PBE run on β′-RuTa finished: volume = 16 Å³/atom [expt.: volume 15.79 Å³/atom (diffraction)]
PBEsol run on HgMo₄Pb (No. 12), under an applied pressure of 3 GPa finished: volume = 17 Å³/atom
r²SCAN run on cubic lithium sulfide finished: volume = 16 Å³/atom [expt.: volume 15.62 Å³/atom (diffraction)]
PBE+D3(BJ) run on SeTeW (No. 187), (0001)-plane biaxial strain: +3% finished: volume = 23 Å³/atom